TiNb2Ge [P42/mmc] was studied in DFT (r2SCAN), where its net magnetization equals 0.19 μB per atom.

CaCH [C2/m] was studied in r2SCAN+rVV10, where its calculated band gap equals 1.95 eV.

HoAg2Ga [F-43m] was studied in DFT (r2SCAN), where its formation energy equals -0.33 eV per atom.

Cs2KSb [F-43m] (carriers: electrons) was studied in full matrix elements in PBEsol, on HSE06's bands, where its μ_n computed using full matrix elements equals 180 cm²/Vs.

In6Te2Se7 [Cm] was studied in hybrid DFT (HSE06), where its calculated E_g (direct) equals 1.76 eV.

Li2CuBSb2 [P-4m2] was studied in DFT (r2SCAN), where its formation energy equals -0.11 eV per atom.

Within DFT (r2SCAN), lithium tetrafluoroborate [Pnma] (window: 50 320) is found to have a highest Γ-point phonon frequency without LO–TO splitting of 1154 cm^-1.

Within r2SCAN+rVV10, YAlS3 [Ama2] is found to have a mean in-plane effective mass of electrons m_e* of 0.52 m_e.

AgSnSb3Te3 [R3m] was studied in r2SCAN+rVV10, where its average 700–1350 nm optical absorption per particle volume for a small spherical nanoparticle in water equals 1.6 μm² per μm³ and its average 400–700 nm optical absorption per particle volume for a small spherical nanoparticle in water equals 5.8 μm² per μm³.

LuCuTe2 [P2/m] was studied in r2SCAN+rVV10, where its density equals 7.71 g/cm^3 and its cohesive energy per atom equals 4.39 eV per atom.

Within r2SCAN+D4, CdGeCl4 [P3m1] is found to have a cell volume per atom of 25.5 Å³ per atom.

Within DFT-PBEsol, VGa4 [Im-3m] (remark: the magnetic order is undecided) is found to have a highest magnetic moment on any atom of 0.26 μ_B, a magnetization of 0.00 T, a magnitude of the spin polarization at the Fermi level of 0.0 % and a min(E_non-FM) − E_FM of -3 meV per magnetic atom.

Within hybrid DFT (HSE06), Cs2BiReO6 [Cm] is found to have a calculated band gap of 2.62 eV.

Within r2SCAN+rVV10 with independent particles and r2SCAN+rVV10's gap, where absorption reaches 1 per μm, SbSBr [Pnma] (remark: by direct transitions alone, 0.22 eV above the indirect gap) is found to have an optical absorption edge taken at α = 1 μm⁻¹ of 2.18 eV.

thiospinel CuIr2S4 [Fd-3m] was studied in DFT (r2SCAN), where its lowest principal value of ρ_e-ph at 300 K from the r2SCAN functional equals 144.42 μΩ·cm, its ratio of the largest to the smallest principal resistivity calculated with r2SCAN equals 1, its ρ_ph(77 K) from Ziman's formula with r2SCAN equals 23.46 μΩ·cm, its temperature coefficient of the phonon-limited resistivity at 300 K equals 0.371 % per K, its Drude relaxation time at 300 K (r2SCAN) equals 6.6 fs and its Drude plasma frequency calculated with r2SCAN equals 2.27 eV.

Within r2SCAN+rVV10, AsPS3 [R3m] is found to have a cell volume per atom of 19.2 Å³ per atom.

Within GW (G0W0@r2SCAN), YAlBr6 [R3] (start: r²SCAN) is found to have a calculated band gap of 6.08 eV.

In experiments on TiPd3 (P63/mmc), the formation enthalpy is -260 kJ/mol. TiPd3 [I4/mmm] was studied in DFT (r2SCAN), where its formation energy equals -0.65 eV per atom.

Within hybrid DFT (HSE06), KTlWO4 [Pnma] is found to have a calculated E_g (direct) of 5.33 eV and a calculated electronic band gap E_g with SOC included of 4.79 eV.

Within r2SCAN, averaged at 300 K, PbSnI4 [P21/m] is found to have a direction-averaged hole mass of 0.65 m_e.

Within DFT (r2SCAN), LaReN2 [P4/mmm] is found to have a density of 10.32 g/cm^3, a formation energy with respect to competing phases of -18 meV atom⁻¹, a cohesive energy per atom of 6.32 eV per atom and a N(E_F) of 0.33 per eV per atom.

ScSI [Pmmn] was studied in r2SCAN+rVV10, where its density equals 3.83 g/cm^3, its formation energy with respect to competing phases equals -11 meV atom⁻¹ and its cohesive energy per atom equals 4.79 eV per atom.

Ba(OH)Cl [P63mc] was studied in DFT (r2SCAN), where its high-frequency dielectric constant ε_∞ (r2SCAN) equals 2.68.

Rb2AgPdI5 [P4/mmm] was studied in r2SCAN+rVV10, where its formation energy equals -0.86 eV per atom.